Simulation summary

Formula & Symmetry & System & Theory & Remark & Result & experiment \\
\hline
KTaO3 & Pm-3m & - & r2SCAN meta-GGA & - & mean atomic volume 12.8 A^3/atom & volume 12.69 Å³/atom (298 K, diffraction) \\
CrNi2Al & P4_2/mmc, #131 & - & DFT (PBEsol) & - & mean atomic volume 11.7 A^3/atom & - \\
Rb2MoWCl12 & R-3m, #166 & (0001) biaxial strain, ε = +1.5% & DFT (PBEsol) & - & degree of spin polarisation around EF 67.09 %; maximum site-projected spin moment 1.078 Bohr magnetons; energy difference ΔE with respect to the unstrained lattice 0.505 meV atom⁻¹; average of the two in-plane principal stresses (tension taken as positive) 0.272 GPa & - \\
BeCdSiO4 & I-4 & - & SevenNet-0+D3(BJ) (machine-learned potential) & - & mean atomic volume 11.4 A^3/atom & - \\
SrPd5Ga2 & Immm, #71 & (100) biaxial strain, ε = -2.4% & DFT (PBEsol) & - & calculated band gap 0.00 eV & - \\
VCo2 & Immm & on the lattice of VPt2 & DFT (PBEsol) & doubtful & average distance from each atom to its closest neighbor 2.672 Å; average of the 12 shortest interatomic distances from the Co site 2.713 Å & - \\
In2MoWN6 & R3, #146 & - & DFT (PBEsol) & - & static dielectric constant ε0 39.6 & - \\
KAlSTe & I2_12_12_1, #24 & lattice parameters set to AgAlSTe values & M11 & - & calculated band gap 7.59 eV & - \\
WPd3 & P4/mmm & - & DFT-LDA & - & D(E) averaged from about 0.2 eV below to about 0.2 eV above EF 0.799 states/eV per atom; average vF 4.600 10⁵ m/s & - \\
TlInCl6 & C2, #5 & (001) biaxial strain, ε = -1.2% & rev-vdW-DF2 & doubtful & harmonic average of the effective mass of holes over crystal directions 2.362 mₑ & - \\
SiH8 & I-4m2 & at 2 GPa & vdW-DF-C09 & - & harmonic average of the effective mass of holes over crystal directions 1.518 mₑ & - \\
RhCoHgAl & F-43m, #216 & - & MACE-MPA-0 (machine-learned potential) & without LO-TO splitting & maximum zone-center phonon frequency (no LO-TO splitting) 227 cm⁻¹ & - \\
tungsten dinitride & R-3m, #166 & - & BEEF-vdW & - & bulk modulus K 302 GPa & - \\
C4H14F2CoN2O6 & P21/c & - & r2SCAN meta-GGA & - & bulk modulus K 25 GPa & - \\
Ni2CoCuIn2 & P3m1, #156 & (0001) biaxial strain, ε = -1.5% & DFT (PBEsol) & - & unit cell dimension a 4.160 Å; unit-cell parameter c 5.261 Å; crystal density 9.890 g/cm^3; average distance from each atom to its closest neighbor 2.539 Å; min. Cu–1NN distance 2.550 Å; longest Cu–neighbour distance in the first coordination sphere 2.921 Å & - \\
Cs3NiO2 & P42/mnm & - & HSE06 hybrid DFT & - & maximum site-projected spin moment 0.950 Bohr magnetons & - \\
Zn3CdHg2S6 & P1, #1 & - & DFT (PBEsol) & - & formation enthalpy -0.58 eV atom⁻¹ & - \\
K3AsP2 & C2/c, #15 & - & r2SCAN meta-GGA & - & effective mass of electrons 1.90 mₑ & - \\
perovskite MgGeO3 & Pnma & - & HSE06 hybrid DFT & - & calculated band gap 4.99 eV & MgGeO3 (Pbca): optical gap 5.68 eV (polycrystal, 295 K, diffuse reflectance) \\
Mn3Ru4Zn & R-3m, #166 & lattice parameters set to Ta3Ru4Zn values & DFT (PBEsol) & - & calculated band gap 0.00 eV & - \\
ZnAlPSe & R3m, #160 & - & DD-PBE0 & - & calculated minimum direct band gap 3.046 eV & - \\
Al3PBi2 & P4/mmm, #123 & - & DFT (PBEsol) & - & D(E) averaged from about 0.2 eV below to about 0.2 eV above EF 0.467 states/eV per atom & - \\
La2Sc4Sb2S & Cm & on the lattice of La2Sc4As2S & r2SCAN+D3(BJ) & - & D(E) averaged from about 0.2 eV below to about 0.2 eV above EF 0.812 states/eV per atom & - \\
Pd2Cd & C2/m, #12 & - & HSE06 hybrid DFT & - & mean atomic volume 16.4 A^3/atom & - \\